First-principles data

Crystal & Symmetry & Case & experimental value & Functional & Remark & Result \\
\hline
tungsten oxide WO$_2$ & C2/c, #15 & - & WO2 (P21/c): formation enthalpy -589.6 kJ/mol (298 K, Kubaschewski thermochemical tables) & revTPSS & doubtful: it includes the strain energy of another functional's geometry & energy of formation -1.70 eV/atom \\
stannite SnCdCu$_2$Se$_4$ & - & ε_[100] = -1%, uniaxial & unstrained SnCdCu2Se4 (I-42m): volume 24.26 Å³/atom (diffraction) & SevenNet-l3i5 (machine-learned potential) & - & volume 25.3 Å³/atom \\